First-principles data

Q: What does r²SCAN give for NaCsSeF6 in P312 (+1% (0001) biaxial strain)?
A: The minimum optical phonon frequency ω$_{min}$ at the Γ point (imaginary modes negative) is 42.35 cm⁻¹, the ε$_∞$ (isotropic average) is 2.073, the n$_∞$ (orientational average) is 1.440 and the Δn (n$_e$ − n$_o$) is -0.006.

Task: estimate the r²SCAN result for Cu$_2$Rh in P$\bar{6}$2m.
Answer: calculated energy band gap 0.0 eV

Task: estimate the r²SCAN result for GaTi$_3$N$_4$ in Pm$\bar{3}$m.
Answer: electronic density of states near the Fermi level (within about 0.4 eV) 0.438 states/eV per atom, G$_{VRH}$ 145.7 GPa, E$_{Hill}$ 369.4 GPa, highest zone-center phonon frequency of the computed cell 549.6 cm⁻¹, formation energy referenced to the Fm$\bar{3}$m phases of GaN and TiN 120.5 meV atom⁻¹ and Poisson's ratio ν$_H$ in the Hill approximation 0.268

Q: What does GW (G0W0 from r2SCAN) give for AlSe in Pnnm?
A: The calculated energy band gap is 2.6 eV.

Q: What does PET-OMat-S (machine-learned potential) give for Sn$_2$AuCu$_2$ in P3m1 (remark: without LO-TO splitting)?
A: The top zone-centre optical mode is 182 cm⁻¹.

Task: estimate the r²SCAN result for CdNi in Pnma.
Answer: volume 15 Å3/atom
When CdNi (Fd-3m) is measured, the volume is 15.41 Å³/atom (293 K, diffraction).

Q: What does GGA-PBEsol give for AcGaF6 in R-3m?
A: The elastic stiffness c33 is 224.0 GPa, the elastic stiffness c44 is 32.28 GPa, the Poisson's ratio ν$_H$ in the Hill approximation is 0.331, the longitudinal wave velocity of the polycrystalline aggregate is 4.928 km/s, the v$_t$ (polycrystal) is 2.478 km/s and the Debye temperature from elastic constants is 355.0 K.

Task: estimate the B1WC result for KSbS$_2$ in C2/c (ε = +1.5% along [010], all other strain components zero).
Answer: calculated minimum direct energy gap 2.503 eV
As measured, unstrained KSbS2 (C2/c) has a band gap of 1.67 eV (polycrystal, 300 K, database entry flagged as not calculated).